DFT results

With DFT-LDA, we obtain for a (001) slab of BaSe3 (barium selenide) in Cmcm, orthorhombic (5.8 Å film) (remark: doubtful: it includes the strain energy of another functional's geometry) a surface energy per unit area of 0.30 J/m2.

Calculations on the (10-10) surface of NiWP2 in P63/mmc (5.7 Å film) with HSEsol (remark: doubtful: it includes the strain energy of another functional's geometry) yield a surface energy per unit area of 2.15 J/m2.

Measurements on NbSe2 (P63/mmc) find a band gap of 0 eV (a metal, no gap). Calculations on NbSe2 in Cm with vdW-DF3-opt2 yield a calculated band gap of 0.00 eV.

Calculations on In4SbSe3 (100) in I4/mmm, tetragonal (8.8 Å film) with PET-MAD-S 1.6 (machine-learned potential) yield a surface energy per unit area of 0.31 J/m2.

With PBEsol+DMFT, we obtain for Ca2CuO3 in Immm a max. long-lived d moment (PM state) of 0.751 μB and a maximum equal-time d-shell moment of 0.906 μB.

With HSE06 hybrid DFT, we obtain for NbZrCAs in P-3m1, trigonal a density of states N(E) averaged over approximately EF ± 0.4 eV of 0.187 states/eV per atom.

Calculations on a (100) slab of TaNiP (tantalum nickel phosphide) in Pnma, orthorhombic (6.0 Å film) with HISS yield an electron work function of 5.17 eV.

Calculations on Si substituting for Pt (site 3 of 3) in PtS in P42/m (1 in 16) with r2SCAN meta-GGA yield a length of lattice vector a of 6.468 Å, a lattice constant c of 6.619 Å, a ⟨d⟩ from the doped site to its 4 NNs of 2.451 Å and a change in average atomic volume of 0.605 %.

Calculations on intermetallic ScTi2Zn6 (10-10) in P6/mmm, hexagonal (19.1 Å film) with PET-MAD-S 1.6 (machine-learned potential) yield a surface energy per unit area of 1.69 J/m2.

With r2SCAN+D3(BJ), we obtain for ordered In0.25Al0.75N in P2_1, monoclinic a calculated width of the largest electronic gap close to EF of 3.047 eV and a calculated gap between the highest occupied and lowest unoccupied levels of 3.047 eV.

Calculations on the (001) surface of Ru2Si in C2/m (16.2 Å film) with r2SCAN+rVV10 yield an electron work function of 4.68 eV.

With DFT (PBEsol), we obtain for intermetallic BaIrIn2 (001) in Cmcm, orthorhombic (4.0 Å film) a surface energy per unit area of 0.93 J/m2.

Calculations on intermetallic Hf4CuGa (101) in P4/mcc, tetragonal (6.1 Å film) with r2SCAN+SOC yield a density of states N(E) averaged over approximately EF ± 0.2 eV of 1.020 states/eV per atom.

With r2SCAN meta-GGA, we obtain for a sheet of Mn2CoO6 a length of lattice vector a of 4.905 Å and a distance between the outermost atomic planes of 1.892 Å.

With HSE06 hybrid DFT, we obtain for intermetallic Ir2RhCo3 (11-20) in P3m1, trigonal (3.9 Å film) (remark: doubtful: it includes the strain energy of another functional's geometry) a surface energy per unit area of 2.41 J/m2.

With HSE06 hybrid DFT, we obtain for intermetallic MnPd4Cu4 in I4/mmm, tetragonal a magnetization M of 0.51 μ_B/atom.

Calculations on tin on the arsenic site (SnAs) in Ga3PAsSb in P-4m2, tetragonal (1 in 4) with r2SCAN meta-GGA yield a calculated width of the largest electronic gap close to EF of 0.335 eV and a calculated gap between the highest occupied and lowest unoccupied levels of 0.000 eV.

Calculations on beryllium on the aluminum site (BeAl) (next to 1 N) in Al6C3N2 in R-3m, rhombohedral (1 in 24) with TM yield a calculated width of the largest electronic gap close to EF of 0.776 eV and a calculated gap between the highest occupied and lowest unoccupied levels of 0.000 eV.

Calculations on CuBi3O6 (copper bismuth oxide) in P2/m, monoclinic with DFT (PBEsol) yield a compression modulus of 96 GPa.

Calculations on LiInMn4Rh6 in I4/mmm with DFT (PBEsol) yield a formation energy of -0.18 eV atom⁻¹.

Calculations on niobium on the molybdenum site (NbMo) in ordered W0.875Mo0.125 in R-3m, rhombohedral (1 in 4) with LAK (remark: doubtful: it includes the strain energy of another functional's geometry) yield a substitution energy E_sub of -0.26 eV.

Calculations on VB (vanadium boride) in Pnma, orthorhombic with r2SCAN meta-GGA yield a compression modulus of 287 GPa.

With r2SCAN meta-GGA, we obtain for Hf6Sc9As2N10 in Cm, monoclinic (close pair) (remark: doubtful) an E_int of the pair (< 0 for attraction) of -1.426 eV.

Calculations on Sc2GeTe in R3m, rhombohedral with HSE06 hybrid DFT yield a density of states N(E) averaged over approximately EF ± 0.4 eV of 0.164 states/eV per atom.